{"formula": "vaterite-type YBO3", "sg": "C2/c", "xc": "r²SCAN", "bulk modulus [GPa]": 176, "experimental value": "bulk modulus = 164 GPa (monoclinic pseudo-vaterite, high-pressure powder XRD)"}
{"formula": "Ba4AlSbO8", "sg": "Cmmm", "xc": "r2SCAN + SOC", "r2SCAN gap with the coupling [eV]": 3.51}